monoclinic Pd$_{8}$GeSi$_{7}$ (Pm) | PBE (remark: doubtful: it includes the strain energy of another functional's geometry) | E$_{f}$: -0.47 eV per atom
rock-salt CaO (Fm-3m), (110) surface, 3.4 Å film | PBE | E$_{surf}$: 1.15 J m⁻²; vs experimental value: CaO (Fm-3m): mean surface energy 1.31 J/m² (298 K, surface enthalpy)
monoclinic NbW$_{3}$S$_{3}$Se$_{4}$Te (Cm) | LDA | E$_{f}$: -0.73 eV per atom
3R-moly disulfide (R3m), two-dimensional crystal, 2 monolayers | LDA (remark: doubtful) | ionisation energy: 5.65 eV; vs experimental value: MoS2 (2H monolayer, P63/mmc): ionisation energy 6.02 eV (monolayer, UPS)